DFT results

formula & symmetry & case & functional & remark & result & expt. \\
\hline
CuSiF6 & R-3 & - & PET-OMat-S (machine-learned potential) & - & minimum optical phonon frequency ω$_{min}$ at the Γ point (imaginary modes negative) -76.48 cm^-1 & - \\
VMoP$_2$ & P3m1 & - & r2SCAN meta-GGA & - & volumetric mass density 6.254 g cm⁻³; mean distance to the closest neighbouring atom 2.405 Å; lattice parameter a 3.182 Å; c-axis length 25.29 Å & - \\
B1 InN & - & - & GGA-PBEsol & - & atomic volume 12.5 Å3/atom & InN (P63mc): volume 15.39 Å³/atom (diffraction) \\
Li3VO4 & P2/c & -3% uniaxial strain along [010] & r2SCAN meta-GGA & - & CBM effective mass 3.26 m_0 & - \\
hexagonal-diamond Ge & P6$_3$/mmc & ε$_{biax}$ = +4.5% in the (11$\bar{2}$0) plane, all other strains zero & DFT-LDA & - & elastic strain energy 45.70 meV per atom; average in-plane stress (tensile positive) 6.612 GPa & - \\
Y4Ti3O12 & R-3 & on the lattice of La4Ti3O12 & r2SCAN meta-GGA & - & computed min. direct gap 2.976 eV & - \\
ScPd$_6$Pb$_2$ & P$\bar{6}$2m & - & GGA-PBEsol & - & minimum optical phonon frequency ω$_{min}$ at the Γ point (imaginary modes negative) 31.25 cm^-1 & - \\
Li$_2$SrGeSe$_4$ & I$\bar{4}$2m & at p = 1.5 GPa & GGA-PBEsol & - & CBM effective mass 0.35 m_0 & - \\
Kr & Fm$\bar{3}$m & at p = 6 GPa & rSCAN & - & CBM effective mass 0.36 m_0 & Kr (solid, Fm-3m) at ambient pressure: electron mass 0.5 m_e (from Wannier series of methyl iodide impurity, impurity absorption spectra) \\
AcRuCoO$_6$ & P312 & - & PET-OMat-S (machine-learned potential) & - & atomic volume 13.4 Å3/atom & - \\
TaNbO$_5$ & P4/nmm & - & GGA-PBEsol & - & elastic stiffness coefficient c$_{33}$ 176.6 GPa; elastic stiffness coefficient c$_{44}$ 39.92 GPa; VRH Poisson's ratio 0.324; longitudinal wave speed c$_L$ in a polycrystal 5.530 km/s; polycrystalline transverse sound velocity 2.821 km/s; Debye characteristic temperature from elastic data 389.8 K & - \\
CrSiO3 & Pmma & - & rev-vdW-DF2 & not the ground state; doubtful & harmonic average of the effective mass of holes over crystal directions 3.399 m_0 & - \\
Ag$_2$SiSe$_3$ & Cc & at p = 1.5 GPa & HSE06 hybrid DFT & - & computed VBM–CBM gap 2.09 eV & - \\
Ga$_2$AlPSe$_3$ & Cm & - & HSE06 hybrid DFT & - & computed min. direct gap 1.564 eV & - \\
Zr$_3$PtGa$_5$ & P$\bar{6}$2m & - & r2SCAN meta-GGA & - & atomic volume 17.4 Å3/atom & - \\
UAsS & I4/mmm & - & r2SCAN meta-GGA & - & bulk modulus B$_0$ 88 GPa & UAsS (P4/nmm): bulk modulus 105 GPa (high-pressure energy-dispersive X-ray diffraction) \\
CaIn$_2$As & P4/mmm & - & r2SCAN meta-GGA & - & density of states within about 0.2 eV of the Fermi energy 0.358 states/eV per atom; ⟨v$_F$⟩ 8.469 10⁵ m/s & - \\
InBiSe$_2$ & Pm & - & PET-OMAD-S (machine-learned potential) & - & atomic volume 26.6 Å3/atom & - \\
Sc$_3$GaO & Pm$\bar{3}$m & - & MACE-MPA-0 (machine-learned potential) & - & minimum optical phonon frequency ω$_{min}$ at the Γ point (imaginary modes negative) 141.7 cm^-1 & - \\
TiWNiCu & Pm & - & HSE06 hybrid DFT & - & computed VBM–CBM gap 0.00 eV & - \\
Na$_2$Hg$_2$CaBi$_2$ & R$\bar{3}$m & +2% isotropic strain within the (0001) plane & HSE06 hybrid DFT & - & density of states within about 0.2 eV of the Fermi energy 0.283 states/eV per atom; average in-plane stress (tensile positive) 1.328 GPa & - \\
NbWS$_4$ & P2/m & - & r2SCAN+rVV10 & - & atomic volume 18.9 Å3/atom & - \\
As$_4$Te$_5$ & P2$_1$/m & at p = 1.5 GPa & HSE06+D3 & - & computed VBM–CBM gap 1.03 eV & - \\
LiSr2AuO4 & P4/mmm & - & GGA-PBEsol & doubtful & harmonic average of the effective mass of holes over crystal directions 1.272 m_0 & - \\
CdCo2AsP & I4mm & - & HSE06 hybrid DFT & - & computed VBM–CBM gap 0.00 eV & - \\
MgTiAu4 & Cmmm & - & HSE06 hybrid DFT & - & minimum optical phonon frequency ω$_{min}$ at the Γ point (imaginary modes negative) 34.20 cm^-1 & - \\
Mg$_4$ZnSe$_2$Te$_3$ & Cm & - & r2SCAN meta-GGA & - & CBM effective mass 0.21 m_0 & - \\
Mg$_2$SnSiN$_4$ & I$\bar{4}$2m & - & revTPSS & - & computed VBM–CBM gap 1.41 eV & - \\
Pu$_2$SOBr$_2$ & P$\bar{4}$m2 & - & r2SCAN meta-GGA & - & largest local magnetic moment (spin contribution) 5.096 μ_B & - \\
Ca$_4$Zr$_3$O$_{10}$ & I4/mmm & at p = 2 GPa & GGA-PBEsol & - & computed min. direct gap 3.368 eV & - \\
MgTiCl$_6$ & R$\bar{3}$ & - & PET-OMAD-S (machine-learned potential) & - & atomic volume 22.1 Å3/atom & - \\
AlB$_4$As$_5$ & Imm2 & - & BEEF-vdW & - & harmonic average of the effective mass of holes over crystal directions 0.280 m_0 & - \\